Calculated properties

Compound & Space group & Method & Result & observed \\
\hline
YAgTe$_{2}$ & P$\bar{4}$2$_{1}$m & r2SCANh & optical dielectric constant 8.81; lowest optical phonon frequency at Γ 39 cm⁻¹; top of the phonon spectrum at Γ with the LO–TO correction applied 194 cm⁻¹ & - \\
strontium lutetium oxide & Cmcm & PBE0 & optical dielectric constant 3.69; lowest optical phonon frequency at Γ 44 cm⁻¹; top of the phonon spectrum at Γ with the LO–TO correction applied 625 cm⁻¹ & - \\
(CH$_{8}$N$_{5}$)(C$_{4}$N$_{5}$) & P2$_{1}$ & r2SCAN meta-GGA & optical dielectric constant 2.53; lowest optical phonon frequency at Γ 25 cm⁻¹; top of the phonon spectrum at Γ with the LO–TO correction applied 3647 cm⁻¹; average frequency ω$_{avg}$ of the polar lattice vibrations 102 cm⁻¹ & - \\
olivine-type sodium lutetium germanate & - & r2SCAN0 & optical dielectric constant 2.87; lowest optical phonon frequency at Γ 64 cm⁻¹; top of the phonon spectrum at Γ with the LO–TO correction applied 897 cm⁻¹ & - \\
PaV$_{3}$O$_{6}$ & R3 & HSE06, on the structure from r2SCAN & optical dielectric constant 8.18 & - \\
LiFeGe2O6 & C2/c & HSE06, on the structure from r2SCAN+U & optical dielectric constant 3.63 & - \\
FeGeSbO$_{6}$ & P4$_{2}$nm & HSE06, on the structure from r2SCAN+U & optical dielectric constant 4.40 & - \\
Li$_{3}$TbTe$_{3}$ & R$\bar{3}$ & r2SCAN meta-GGA & optical dielectric constant 5.91; lowest optical phonon frequency at Γ 54 cm⁻¹; top of the phonon spectrum at Γ with the LO–TO correction applied 338 cm⁻¹; average frequency ω$_{avg}$ of the polar lattice vibrations 120 cm⁻¹ & - \\
Pb$_{3}$TiO$_{5}$ & P2$_{1}$ & r2SCANh & optical dielectric constant 4.78; lowest optical phonon frequency at Γ 30 cm⁻¹; top of the phonon spectrum at Γ with the LO–TO correction applied 792 cm⁻¹ & - \\
ordered Sr$_{0.5}$Ca$_{0.5}$Ga$_{2}$O$_{4}$ & P2$_{1}$ & r2SCAN meta-GGA & optical dielectric constant 3.22; lowest optical phonon frequency at Γ 76 cm⁻¹; top of the phonon spectrum at Γ with the LO–TO correction applied 795 cm⁻¹; average frequency ω$_{avg}$ of the polar lattice vibrations 146 cm⁻¹ & - \\
ordered Sr$_{0.25}$Ca$_{0.75}$MgSi$_{2}$O$_{6}$ & P2 & r2SCAN meta-GGA & optical dielectric constant 2.87 & - \\
iron(III) antimonate & Cmmm & HSE06, on the structure from r2SCAN+U & optical dielectric constant 4.66 & - \\
digallium tritelluride & Cc & r2SCAN meta-GGA & optical dielectric constant 9.63; lowest optical phonon frequency at Γ 41 cm⁻¹; top of the phonon spectrum at Γ with the LO–TO correction applied 240 cm⁻¹ & - \\
Tl$_{3}$TaO$_{4}$ & P6$_{3}$/m & r2SCANh & optical dielectric constant 3.95; lowest optical phonon frequency at Γ 15 cm⁻¹; top of the phonon spectrum at Γ with the LO–TO correction applied 774 cm⁻¹ & - \\
Bi$_{2}$CoMnO$_{6}$ & C2/c & PBEsol+U, on the structure from r2SCAN+U & optical dielectric constant 9.32 & - \\
Pb1 S4 Tm2 & Pnma & HSE06 hybrid DFT & optical dielectric constant 6.75; lowest optical phonon frequency at Γ 15 cm⁻¹; top of the phonon spectrum at Γ with the LO–TO correction applied 341 cm⁻¹ & - \\
ScMo$_{2}$O$_{6}$ & P2$_{1}$/c & HSE06 hybrid DFT & optical dielectric constant 7.69; lowest optical phonon frequency at Γ 133 cm⁻¹; top of the phonon spectrum at Γ with the LO–TO correction applied 822 cm⁻¹ & - \\
ordered Hf$_{0.25}$Zr$_{0.75}$O$_{2}$ & I$\bar{4}$2m & PBE0 & optical dielectric constant 4.64; lowest optical phonon frequency at Γ 72 cm⁻¹; top of the phonon spectrum at Γ with the LO–TO correction applied 751 cm⁻¹ & - \\
Sr6ScGa(BO3)6 & R-3 & r2SCANh & optical dielectric constant 3.03; lowest optical phonon frequency at Γ 104 cm⁻¹; top of the phonon spectrum at Γ with the LO–TO correction applied 1367 cm⁻¹ & - \\
Ba3ZnO4 & R-3c & r2SCANh & optical dielectric constant 3.80; lowest optical phonon frequency at Γ 60 cm⁻¹; top of the phonon spectrum at Γ with the LO–TO correction applied 600 cm⁻¹ & - \\
Ag$_{2}$SnSeS$_{2}$ & Cmc2$_{1}$ & r2SCAN meta-GGA & optical dielectric constant 8.67 & - \\
Ag2HgSiTe2Se2 & C2 & r2SCANh & optical dielectric constant 8.37; lowest optical phonon frequency at Γ -13 cm⁻¹; top of the phonon spectrum at Γ with the LO–TO correction applied 408 cm⁻¹ & - \\
rock-salt strontia & Fm$\bar{3}$m & r2SCAN0 & optical dielectric constant 3.23; lowest optical phonon frequency at Γ 224 cm⁻¹; top of the phonon spectrum at Γ with the LO–TO correction applied 489 cm⁻¹ & electronic permittivity 3.46 \\
MgMnF$_{5}$ & P$\bar{1}$ & HSE06, on the structure from r2SCAN+U & optical dielectric constant 2.16 & - \\